* tetragonal yttrium oxychloride [P4/nmm, no. 129]: r2SCAN calculated min. direct gap 5.661 eV
* tetragonal CaISbSr [P4/mmm, no. 123]: HSE06+D4 calculated min. direct gap 0.229 eV
* Cs2Ga2Br3Cl3 [Fmm2], (110) surface, 7.5 Å film: HSE06 calculated min. direct gap 3.659 eV
* Ge4H, sheet: MS2 calculated min. direct gap 0.450 eV
* LiMgH3 [R3c]: PBEsol calculated min. direct gap 4.183 eV
* rhombohedral ordered In0.8Ga0.2P (11-20) surface [R3m, no. 160], 4.2 Å thick film: r2SCAN calculated min. direct gap 2.262 eV; vs measured: bulk In0.8Ga0.2P (alloy, F-43m): band gap 1.54 eV (single crystal, 300 K, direct, absorption)
* wurtzite InAs [P63mc], (10-10) surface, 3.7 Å film: PBE+D3(BJ) calculated min. direct gap 1.403 eV; vs measured: InAs (wurtzite, P63mc): band gap 0.48 eV (nanostructure, 10 K, polarized photocurrent spectroscopy)
* cubic tin (110) surface [Ia-3, no. 206], slab thickness 8.4 Å, H-passivated: PBEsol calculated min. direct gap 0.165 eV; vs measured: bulk Sn (α (gray tin), Fd-3m): band gap 0.0 eV (zero-gap)
* orthorhombic ordered GeSe0.75Te0.25 [Cmc21, no. 36], nanosheet, number of layers: 1: LDA calculated min. direct gap 0.989 eV
* triclinic BBeLiO3 [P-1, no. 2]: LAK calculated min. direct gap 7.253 eV
* In3P2As [P3m1]: LDA calculated min. direct gap 0.162 eV
* orthorhombic tin monoxide [Pmn21, no. 31], nanosheet, number of layers: 1: HSEsol calculated min. direct gap 3.693 eV; vs measured: bulk SnO (P4/nmm): smallest direct gap 2.27 eV
* gallium arsenide (110) surface, 6.0 Å thick film: PBEsol+D3(BJ) calculated min. direct gap 0.865 eV; vs measured: bulk GaAs (sphalerite, F-43m): band gap 1.43 eV (at Γ)
* BN [F-43m], (110) surface, 19.1 Å film: r2SCAN calculated min. direct gap 3.673 eV; vs measured: BN (hexagonal (layered), P63/mmc): smallest direct gap 6.42 eV (film, 300 K, photocurrent excitation spectroscopy)
* SnO2 [P3121], (0001) surface, 8.3 Å film: r2SCAN calculated min. direct gap 2.296 eV; vs measured: bulk SnO2 (P42/mnm): band gap 3.6 eV (bulk)
* rhombohedral AlAsInP (11-20) surface [R3m, no. 160], 12.4 Å thick film: PBEsol calculated min. direct gap 1.155 eV